{"compound": "beta-SbBr3", "system": "Sn incorporated on the Sb sublattice", "method": "r2SCAN+rVV10, against HSE06's band edges", "min(ET − EV, EC − ET) for the deepest defect level [eV]": 1.40, "donor ionization energy [eV]": 2.46, "dopant acceptor ionisation energy from the valence-band edge [eV]": 1.40}
{"compound": "Si2O(BO3)2", "space_group": "R-3", "method": "an optimally tuned hybrid (PBE-based)", "calculated optimally tuned hybrid-functional separation between the lowest direct gap and the fundamental gap [eV]": 0.17, "tuned fraction of short-range exact exchange [%]": 39.9, "spread Ω of the Wannier function used in the optimal tuning [Å²]": 1.39}
{"compound": "EuP5O14", "space_group": "P21/c", "method": "r²SCAN", "enthalpy of formation [eV atom⁻¹]": -2.4}
{"compound": "PbPd2Mg", "space_group": "Fm-3m, #225", "system": "(331) surface plane", "method": "r²SCAN", "γ_surf [J/m2]": 0.9}
{"compound": "Ta2TiZrBa2K2O12", "space_group": "R-3m, #166", "method": "HSE06", "calculated bandgap [eV]": 3.6}
{"compound": "Al5MnEr6O18", "space_group": "P-1, #2", "method": "r²SCAN", "remark": "4f moments left out; the magnetic order is undecided", "magnetization M [μB/atom]": 0.1}
{"compound": "YLuCaO4", "space_group": "Pnma, #62", "method": "r²SCAN", "enthalpy of formation [eV atom⁻¹]": -3.6}
{"compound": "Si7O4N2", "space_group": "P21, #4", "method": "HSE06", "calculated min. direct gap [eV]": 3.19}
{"compound": "Ni3Ce", "space_group": "P63/mmc, #194", "method": "r2SCAN+rVV10", "volume [Å3/atom]": 14}
{"compound": "Nb2TeBr3", "space_group": "C2/m", "system": "(001) surface", "method": "r2SCAN+D4", "γ_surf [J/m2]": 0.1}
{"compound": "Sr10AgO26P6", "space_group": "P-3, #147", "method": "r²SCAN", "shear modulus [GPa]": 31, "Young modulus [GPa]": 83}
{"compound": "ZnPt2Li", "space_group": "Fm-3m, #225", "method": "r²SCAN", "enthalpy of formation [eV atom⁻¹]": -0.6}
{"compound": "Al4FeMn", "space_group": "P4/mmm, #123", "system": "(001) surface plane", "method": "r²SCAN", "γ_surf [J/m2]": 1.5}
{"compound": "NH4RbAg2Cd2I8", "space_group": "P222, #16", "method": "r2SCAN+rVV10", "volume [Å3/atom]": 30}
{"compound": "MgTi3O6", "space_group": "R3", "method": "r²SCAN", "maximum local magnetic moment [μ_B]": 0.50, "μ_0M_s [T]": 0.23, "magnetic energy difference ΔE = E_other − EFM (lowest-energy other order) [meV per magnetic atom]": 16}
{"compound": "Al3MgLa6AsSe13", "space_group": "P3, #143", "system": "neutral vacancy on the Se sublattice", "method": "r²SCAN", "change in total cell magnetization due to one vacancy [μ_B]": 0.00}
{"compound": "Pt2CoMn", "space_group": "P2/m, #10", "system": "(001) surface plane, slab: large", "method": "BEEF-vdW, on RPBE's structures", "BEEF-vdW oxygen adsorption energy E_ads [eV]": -0.11}
{"compound": "AlAc3Te6", "space_group": "Cmc21, #36", "method": "r²SCAN", "volume [Å3/atom]": 40}
{"compound": "La3BaGeN2", "space_group": "Cmcm, #63", "method": "r²SCAN", "bulk modulus [GPa]": 59}
{"compound": "HfPb2O6", "space_group": "P21/c, #14", "method": "DD-r2SCANH with spin-orbit coupling", "DD-r²SCANH direct–fundamental gap difference Eg,dir − Eg [eV]": 0.03}
{"compound": "r-BN", "method": "r2SCAN+rVV10", "bulk modulus [GPa]": 146, "experimental value": "bulk modulus = 33.4 GPa (rhombohedral, energy-dispersive XRD)"}
{"compound": "hexagonal Pd2Ge", "space_group": "P-62m", "method": "r²SCAN", "bulk modulus [GPa]": 168}
{"compound": "ZnIr", "space_group": "P-6m2, #187", "method": "r²SCAN", "bulk modulus [GPa]": 234}
{"compound": "AlRh2Ge2", "space_group": "P-3m1, #164", "method": "r²SCAN", "magnetization M [μB/atom]": 0.0}
{"compound": "BiSn2Ba", "space_group": "P4/mmm, #123", "system": "(211) surface plane", "method": "r2SCAN+rVV10", "remark": "perhaps lowered by a distortion", "γ_surf [J/m2]": 0.4}
{"compound": "Ag2W2O7", "space_group": "Fd-3m", "method": "r2SCAN+U", "volume [Å3/atom]": 12, "experimental value": "Ag2W2O7 (P-1): volume = 13.88 Å³/atom (diffraction)"}
{"compound": "SrGeO3", "space_group": "I41/a", "method": "r²SCAN", "shear modulus [GPa]": 56, "Young modulus [GPa]": 145}
{"compound": "ErW7Ir2", "space_group": "P4/mmm", "method": "r²SCAN", "volume [Å3/atom]": 17}
{"compound": "CoTcThSi2", "space_group": "Cccm, #66", "method": "r²SCAN", "enthalpy of formation [eV atom⁻¹]": -0.7}
{"compound": "SnGa2BeP4", "space_group": "I-4, #82", "method": "r2SCAN+rVV10", "magnetization M [μB/atom]": 0.0}
{"compound": "AlBeZnPN4", "space_group": "Pna21, #33", "method": "r²SCAN", "magnetization M [μB/atom]": 0.0}
{"compound": "Ag3TiCl6", "space_group": "P-31c", "system": "neutral Ag vacancy", "method": "r²SCAN", "change in total cell magnetization due to one vacancy [μ_B]": 1.65}